Calculated properties

Formula; Symmetry; Case; Method; Result; experimental value
BaRh; P63/mmc; -; r²SCAN; "density 6.661 g/cm³; mean nearest-neighbour distance 2.875 Å; a 5.318 Å; cell parameter along the c axis 4.891 Å; average of the 2 shortest interatomic distances from the Rh site 2.446 Å"; -
Be4SeO3; P-43m; -; r²SCAN; "density 3.673 g/cm³; mean nearest-neighbour distance 1.790 Å; a 4.193 Å; mean separation ⟨d⟩ between selenium and its 4 closest neighbors 2.024 Å; mean separation ⟨d⟩ between oxygen and its 4 closest neighbors 1.757 Å"; -
Rb2InBiBr4Cl2; P1; -; HSE06; "density 3.713 g/cm³; mean nearest-neighbour distance 2.940 Å; a 8.036 Å; lattice parameter b 8.236 Å; cell parameter along the c axis 8.134 Å; average nearest-neighbor distance for chlorine atoms 2.727 Å"; -
SrHfF6; R-3m, no. 166; -; r²SCAN; "density 5.607 g/cm³; mean nearest-neighbour distance 2.076 Å; a 7.273 Å; cell parameter along the c axis 7.371 Å; average of the 6 shortest interatomic distances from the Hf site 1.997 Å"; -
CaIrCuSi2; I-4m2; -; r²SCAN; "density 7.130 g/cm³; mean nearest-neighbour distance 2.536 Å; a 4.057 Å; cell parameter along the c axis 9.963 Å; average of the 4 shortest interatomic distances from the Ir site 2.389 Å"; -
ScCuSn; P63mc; -; r²SCAN; "density 6.593 g/cm³; mean nearest-neighbour distance 2.675 Å; a 4.379 Å; cell parameter along the c axis 6.893 Å; average of the 14 shortest interatomic distances from the Sc site 3.132 Å"; a = 4.388, c = 6.83 Å (powder and single-crystal XRD)
LaAl2Si2; P-3m1, no. 164; -; PBEsol; "density 3.890 g/cm³; mean nearest-neighbour distance 2.625 Å; a 4.212 Å; cell parameter along the c axis 6.921 Å; average of the 6 shortest interatomic distances from the La site 3.069 Å"; -
SrPbSe2; R-3m, no. 166; -; r²SCAN; "density 6.184 g/cm³; mean nearest-neighbour distance 3.121 Å; a 4.410 Å; cell parameter along the c axis 21.66 Å; average of the 6 shortest interatomic distances from the Sr site 3.121 Å"; -
Na2Ag2Cl3Br; P4/mmm, no. 123; -; r²SCAN; "density 4.135 g/cm³; mean nearest-neighbour distance 2.792 Å; a 5.676 Å; cell parameter along the c axis 5.584 Å; mean separation ⟨d⟩ between sodium and its 6 closest neighbors 2.823 Å; mean separation ⟨d⟩ between silver and its 6 closest neighbors 2.823 Å"; -
Sr2LuPO6; Fm-3m; started as R-3; r²SCAN; "density 6.750 g/cm³; mean nearest-neighbour distance 1.976 Å; a 7.773 Å; minimum Lu–neighbor distance d_min 2.160 Å"; -
Ir4Sn3Pb5; P-43m, no. 215; -; r²SCAN; "density 12.83 g/cm³; mean nearest-neighbour distance 2.803 Å; a 6.540 Å; mean separation ⟨d⟩ between tin and its 4 closest neighbors 2.804 Å; mean separation ⟨d⟩ between lead and its 4 closest neighbors 2.850 Å"; -
SnSe2; R-3m, no. 166; -; r2SCAN+rVV10; "density 5.718 g/cm³; mean nearest-neighbour distance 2.711 Å; a 3.824 Å; cell parameter along the c axis 19.03 Å; average of the 6 shortest interatomic distances from the Sn site 2.711 Å"; SnSe2 (trigonal, P-3m1): density = 6.01 g/cm³